DFT results

PET-OMat-S (machine-learned potential) gives monoclinic ZrTa₃C₄ (space group C2/m, monoclinic) (-0.5% biaxial strain in the (001) plane) a volume of 11.5 Å³/atom. Experimentally, Mo3Pt (Pm-3n) has a volume of 15.50 Å³/atom (diffraction). EAM (force field) predicts that cubic Mo₃Pt (space group Pm3̄m, cubic) has a volume of 16.6 Å³/atom. DFT-LDA predicts that monoclinic Ta₅C₃Si₂ (space group C2/m, monoclinic) (at 3 GPa) has a volume of 12.6 Å³/atom. Measurements on unstrained ZrO2 (P42/nmc) find a volume of 11.13 Å³/atom (diffraction). rigid-ion Morse (force field) predicts that tetragonal ZrO₂ (space group P4₂/nmc, tetragonal) (-3% biaxial strain in the (001) plane) (remark: doubtful) has a volume of 10.5 Å³/atom. Measurements on HgS (F-43m) find a volume of 25.05 Å³/atom (diffraction). DFT (PBE) gives hexagonal HgS (space group P6₃mc, hexagonal) a volume of 27.1 Å³/atom. EAM (force field) gives WMo (space group Cmme) (+1.6% biaxial strain in the (001) plane) a volume of 16.1 Å³/atom. Experimentally, ScN (Fm-3m) has a volume of 10.94 Å³/atom (diffraction). SCAN predicts that rock-salt ScN (space group Fm-3m) has a volume of 11.3 Å³/atom. PBE+D3(BJ) predicts that rhombohedral ordered Sn₃P₀.₅As₁.₅ (space group R3̄m, rhombohedral) has a volume of 30.1 Å³/atom. PET-OMat-S (machine-learned potential) gives tetragonal SnPbSi₂Ge₄ (space group I4̄, tetragonal) (+2% biaxial strain in the (001) plane) a volume of 26.7 Å³/atom. EAM (force field) predicts that rhombohedral Ag₂Cu₃ (space group R3̄m, rhombohedral) has a volume of 14.4 Å³/atom. When ZrCo2 (Fd-3m) is measured, the volume is 13.89 Å³/atom (diffraction). DFT (PBE) gives C15 ZrCo2 (space group Fd-3m) (no spin) a volume of 13.6 Å³/atom. DFT (r2SCAN) predicts that TaCrAlC (space group P-3m1) (at 10 GPa) has a volume of 12.1 Å³/atom. DFT-LDA gives hexagonal Zr₆NiTe₂ (space group P6̄2m, hexagonal) (-0.8% biaxial strain in the (10-10) plane) a volume of 20.0 Å³/atom. PET-OMat-S (machine-learned potential) predicts that SnSi7Ge8 (space group P-4m2) (at 2 GPa) has a volume of 22.2 Å³/atom. PET-OMAD-S (machine-learned potential) gives CuAu-I ordered In₀.₅Ga₀.₅As (space group P4̄m2, tetragonal) a volume of 25.4 Å³/atom. PBE+D3 predicts that tetragonal ordered Mg₀.₅Zn₀.₅F₂ (space group I4₁/amd, tetragonal) has a volume of 10.5 Å³/atom.